Computed values

With r2SCANh, we obtain for Mg16S15Cl [I-43m, No. 217] a volume per atom of 22.9 Å3/atom.

Calculations on ThNiCu [Pmma, No. 51] with r2SCAN yield a volume per atom of 18.7 Å3/atom.

With r2SCAN+U, we obtain for double perovskite Ca2CrWO6 a volume per atom of 11.4 Å3/atom.

Calculations on Sr2TaO4 [I4/mmm] with r2SCAN+rVV10 yield a volume per atom of 14.4 Å3/atom.

With r2SCAN, we obtain for Cd2Sn2Sb3As [C2] a volume per atom of 33.2 Å3/atom.

With r2SCAN+rVV10, we obtain for SmCrO4Br [C2/m] a volume per atom of 17.1 Å3/atom.

Experimentally, BaHf(BO3)2 (R3c) has a volume of 13.00 Å³/atom (295 K, diffraction). Calculations on BaHf(BO3)2 [R-3c, No. 167] with r2SCAN+rVV10 yield a volume per atom of 12.8 Å3/atom.

Calculations on GaSiO3 [I41/a] with r2SCAN yield a volume per atom of 15.7 Å3/atom.